First-principles data

Q: What does HSE give for KIO3 (Pmn2_1, #31)?
A: The volume is 18.3 Å³ per atom.
Experimentally, KIO3 (P1) has a volume of 17.76 Å³/atom (diffraction).

Task: estimate the PET-OMat-S (machine-learned potential) result for CoAl7 (Fm-3m).
Answer: formation energy -0.06 eV per atom

Task: estimate the DD-RSH-CAM result for Au2SiSe3 (Cmc2_1, #36).
Answer: calculated band gap 2.58 eV

Task: estimate the r²SCAN result for Ba2TcH7 (Cm, #8).
Answer: transverse speed of sound in a polycrystal 1.746 km/s and elastic Debye temperature 240.6 K

Q: What does vdW-DF-cx give for L11 PtCu (R-3m)?
A: The density of states within about 0.2 eV of the Fermi level is 0.412 states/eV per atom, the mean Fermi velocity is 7.678 10⁵ m/s, the Drude plasma energy (mean over directions) is 7.074 eV, the Drude plasma energy (in the basal plane) is 7.909 eV, the Drude plasma energy (along c) is 5.005 eV and the resistivity times mean free path, ρλ (mean over directions) is 8.218 10⁻¹⁶ Ω m².

Q: What does r²SCAN give for Pt2S2SeTe (P3m1)?
A: The density of states within about 0.2 eV of the Fermi level is 0.176 states/eV per atom.

Task: estimate the HSE result for Na2HfWO6 (R-3, #148).
Answer: calculated smallest direct gap 3.910 eV

Q: What does HSE give for LaAg2GeSi (I4mm, #107) (-1.2% (001) biaxial strain) (remark: without LO-TO splitting)?
A: The highest zone-center phonon frequency is 358 cm⁻¹.

Task: estimate the GGA-PBEsol result for CaMg7 (P-6m2, #187).
Answer: bulk modulus 33 GPa

Q: What does LDA give for EuGe2-type BaSi2?
A: The density of states within about 0.4 eV of the Fermi level is 0.363 states/eV per atom.

Task: estimate the GGA-PBEsol result for Al2S2Se (Cc) (on the lattice of Ga2S2Se).
Answer: calculated smallest direct gap 2.675 eV

Q: What does GGA-PBEsol give for Sc2InGaO6 (P-3m1, #164)?
A: The elastic Debye temperature is 431.9 K.